{"compound": "BAl2P2As", "space_group": "P3m1, #156", "method": "PET-MAD-S 1.6+D3(BJ) (machine-learned potential)", "remark": "without LO-TO splitting", "highest zone-center phonon frequency [cm⁻¹]": 664}
{"compound": "Ta2O5", "space_group": "Pmmn", "system": "at 10 GPa", "method": "PBEsol", "remark": "without LO-TO splitting", "highest zone-center phonon frequency [cm⁻¹]": 1066}
{"compound": "LaFClI", "space_group": "R3m", "system": "-0.75% biaxial strain in the (0001) plane", "method": "HSE06+D3", "remark": "without LO-TO splitting", "highest zone-center phonon frequency [cm⁻¹]": 313}
{"compound": "Al3GaP2As2", "space_group": "Pmm2, #25", "method": "PBEsol", "remark": "without LO-TO splitting", "highest zone-center phonon frequency [cm⁻¹]": 436}
{"compound": "Ba4N2HI", "space_group": "R-3m, #166", "method": "PBEsol", "remark": "without LO-TO splitting", "highest zone-center phonon frequency [cm⁻¹]": 705}
{"compound": "fluorite-type lutetium dihydride", "space_group": "Fm-3m, #225", "method": "PBEsol", "remark": "without LO-TO splitting", "highest zone-center phonon frequency [cm⁻¹]": 1200, "experiment": "highest zone-centre phonon 1200 cm⁻¹ (powder, Raman spectroscopy)"}
{"compound": "SrPtAgGe2", "space_group": "I-4m2", "method": "PBEsol", "remark": "without LO-TO splitting", "highest zone-center phonon frequency [cm⁻¹]": 211}
{"compound": "wurtzite InN", "space_group": "P63mc", "system": "-0.8% uniaxial strain along [11-20]", "method": "AM05", "remark": "doubtful: the result may have an error that comes from the set-up or the analysis; without LO-TO splitting", "highest zone-center phonon frequency [cm⁻¹]": 558, "experiment": "InN (F-43m): highest zone-centre phonon 457 cm⁻¹ (film, Raman scattering)"}
{"compound": "TaNi", "space_group": "P4/nmm", "method": "LDA", "remark": "without LO-TO splitting", "highest zone-center phonon frequency [cm⁻¹]": 229}
{"compound": "Si5C", "space_group": "P3m1, #156", "system": "+1.6% (0001) biaxial strain", "method": "HSE06", "remark": "without LO-TO splitting", "highest zone-center phonon frequency [cm⁻¹]": 754}
{"compound": "Al2BiSbTe4", "space_group": "P2/m", "system": "at 2 GPa", "method": "LDA", "remark": "without LO-TO splitting", "highest zone-center phonon frequency [cm⁻¹]": 263}
{"compound": "Mo2Al", "space_group": "Cmcm, #63", "method": "PET-OMat-S (machine-learned potential)", "remark": "without LO-TO splitting", "highest zone-center phonon frequency [cm⁻¹]": 337}
{"compound": "Li2TeIBr5", "space_group": "Cm, #8", "system": "-1% [100] uniaxial strain", "method": "rVV10", "remark": "without LO-TO splitting", "highest zone-center phonon frequency [cm⁻¹]": 261}
{"compound": "manganese aluminum", "space_group": "Pm-3m, #221", "system": "-1.6% (110) biaxial strain", "method": "LDA", "remark": "without LO-TO splitting", "highest zone-center phonon frequency [cm⁻¹]": 386}
{"compound": "Ti10CdIn", "space_group": "C2/m, #12", "system": "ε = -3% along [100], all other strain components zero", "method": "PET-OMAD-S (machine-learned potential)", "remark": "doubtful: it relaxed to a cell whose proportions differ from the given one's by over 8%; without LO-TO splitting", "highest zone-center phonon frequency [cm⁻¹]": 279}
{"compound": "HfCoCuSi2", "space_group": "I-4m2, #119", "method": "PBEsol", "remark": "without LO-TO splitting", "highest zone-center phonon frequency [cm⁻¹]": 517}